Calculated properties

With PBE, we obtain for nitrogen substituting for oxygen ($\mathrm{N_{O}}$) in RbLaO$_{2}$ (rubidium lanthanum oxide) (R-3m) (site fraction 1/14) (remark: doubtful) a maximum atom-resolved spin moment of 0.518 μ_B.
With PBE+D3, we obtain for the (0001) face of gallium monophosphide (R-3m) (6.4 Å thick) a surface formation energy of 1.09 J m⁻². In experiments on GaP (F-43m), the surface energy is 2 J/m² (single crystal, (111) face, indentation bend fracture).
Calculations on Ti3MoAl8 (Amm2) with r2SCAN yield a cell length a of 7.888 Å, a b-axis length of 3.890 Å and a c of 12.11 Å.
Calculations on a 2D sheet of ordered AlSe$_{0.5}$S$_{0.5}$ (P6$_{3}$mc) (2L) with HSE06 yield a theoretical bandgap of 2.46 eV.
Calculations on AlPO4 (P21) with PBEsol yield a cell length a of 5.028 Å, a b-axis length of 8.434 Å, a c of 5.114 Å, a density ρ of 2.144 g/cm^3 and a lattice parameter β (conventional cell) of 119.4 °. In the lab, AlPO4 (phase not stated) shows a density of 2.56 g/cm³ (specific gravity).
Calculations on the (110) surface of TaNbRu2 (P4/mmm) (4.3 Å film) with r2SCAN (remark: doubtful: it includes the strain energy of another functional's geometry) yield a surface formation energy of 2.51 J m⁻².
Calculations on neutral antisite lead on the tellurium sublattice ($\mathrm{Pb_{Te}}$) in ordered PbSe$_{0.6}$Te$_{0.4}$ (C2/m) (vs. pure elements, 30 atoms/cell) with PET-OMat-S (machine-learned potential) yield a formation energy of 2.21 eV.
Calculations on BiInSb$_{4}$Te$_{9}$ (Cm) with PET-MAD-S 1.6+D3(BJ) (machine-learned potential) yield a V/N of 32.8 Å³/atom.
With PBEsol, we obtain for CsRbAs$_{2}$O$_{4}$ (Pmc2$_{1}$) a formation energy from the elements of -1.51 eV/atom.
Calculations on yttrium monoaluminate (R-3c) with BLYP yield a theoretical bandgap of 4.99 eV.
Calculations on the neutral molybdenum vacancy ($\mathrm{V_{Mo}}$) in MoSi$_{4}$C$_{5}$ (P3m1) (vs. pure elements, 40 atoms/cell) with PBEsol (remark: doubtful: the cell isn't fully relaxed) yield a formation energy of 2.98 eV.
With PBEsol, we obtain for a film with its surfaces parallel to the (010) planes of dicadmium stannate (about 10 Å thick, with germanium in place of the outermost cadmium) an ionisation energy of 6.03 eV.
With MACE-MPA-0+D3(BJ) (machine-learned potential), we obtain for CdTl$_{3}$InAs$_{4}$Se (R3m) a C$_{44}$ of 9.92 GPa, a maximum zone-centre phonon frequency ω$_{max}$ of the modelled cell of 206.4 1/cm and a ΔE$_{mix}$ vs. R3m CdIn$_{4}$As$_{4}$Se and R3m CdTl$_{4}$As$_{4}$Se of -0.619 meV atom⁻¹.
With HSE06@PBE, we obtain for the (0001) face of ilmenite-type magnesium metastannate (14.1 Å thick) a theoretical smallest direct gap of 4.674 eV.
With PET-MAD-S 1.6 (machine-learned potential), we obtain for neutral antisite phosphorus on the arsenic sublattice ($\mathrm{P_{As}}$) (site 2 of 5) in In$_{6}$PAs$_{5}$ (P3m1) (vs. pure elements, 36 atoms/cell) a formation energy of 0.02 eV.
Calculations on the (010) face of M'-lutetium orthotantalate (10.8 Å thick) with PBEsol yield an average distance from each atom to its closest neighbor of 1.953 Å, a distance between the top and bottom atomic planes of the slab of 9.943 Å and a shortest nearest-neighbor distance of 1.848 Å.
Calculations on a neutral Sn vacancy in InSnPBr (R3m) (28-atom cell) with r2SCAN yield a mean density of states in a window of roughly ±0.4 eV centred on E$_{F}$ of 0.332 states/eV per atom.
Calculations on gallium orthotantalate (Pmc2$_{1}$) with SevenNet-0 (machine-learned potential) yield a V/N of 12.5 Å³/atom.
With PET-OMAD-S (machine-learned potential), we obtain for NaY$_{2}$CuS$_{4}$ (sodium yttrium copper sulfide) (Cmcm) a K$_{0}$ of 58 GPa.
With MACE-MPA-0 (machine-learned potential), we obtain for ZnCd$_{5}$S$_{2}$Se$_{4}$ (R3) a K$_{0}$ of 45 GPa.
With PET-MAD-S 1.6 (machine-learned potential), we obtain for intermetallic PdPb$_{4}$ (Ccce) a V/N of 28.0 Å³/atom.
Calculations on HfNbSe$_{4}$ (hafnium niobium selenide) (P2/m) with PBE+D3(BJ) yield an average spacing between adjacent layers of 6.060 Å.
With PBE, we obtain for neutral antisite phosphorus on the boron sublattice ($\mathrm{P_{B}}$) in zinc-blende boron monophosphide (F-43m) (54-atom supercell) an average outward displacement of the defect's nearest neighbors of 0.218 Å and a largest atomic shift in the host crystal of 0.218 Å.
Calculations on the (111) face of cuprite red copper oxide (4.8 Å thick) with LDA yield an ionisation energy of 5.51 eV. Measurements on it find an ionisation energy of 5.54 eV (cuprite, simple cubic, (111) face, 300 K, photoemission with 6 eV laser light).
Calculations on a 2D sheet of zinc(II) chloride (R-3m) (2L) with RPBE+D3(BJ) yield an ionisation energy of 7.80 eV.
With PBE, we obtain for a film with its surfaces parallel to the (100) planes of intermetallic IrCo$_{2}$Ni (~10 Å thick ({100} of the parent tetragonal lattice), outermost Co replaced by Pt) a net magnetic moment μ of 0.99 μ_B/atom.
With r2SCAN, we obtain for rock-salt HfN (Fm-3m) a mean density of states in a window of roughly ±0.2 eV centred on E$_{F}$ of 0.291 states/eV per atom and an average v$_{F}$ of 11.27 10⁵ m/s.
Calculations on ZrGeSb (P4/nmm) with LDA yield a V/N of 20.2 Å³/atom.
Calculations on the (11-20) surface of CdZnS2 (R3m) (5.9 Å film) with LDA yield an ionisation energy of 6.19 eV.
Calculations on ordered Mo$_{0.5}$W$_{0.5}$S$_{2}$ (C2/m) with PBE+D3(BJ) yield an average spacing between adjacent layers of 6.057 Å.
With PBEsol, we obtain for the neutral nitrogen vacancy ($\mathrm{V_{N}}$) in Ti$_{4}$C$_{3}$N (Pm-3m) (32-atom supercell) a mean density of states in a window of roughly ±0.4 eV centred on E$_{F}$ of 0.265 states/eV per atom.
With WC, we obtain for the (010) face of In$_{2}$GaPAs$_{2}$ (Cm) (4.2 Å thick) (remark: doubtful: it includes the strain energy of another functional's geometry) a surface formation energy of 0.54 J m⁻².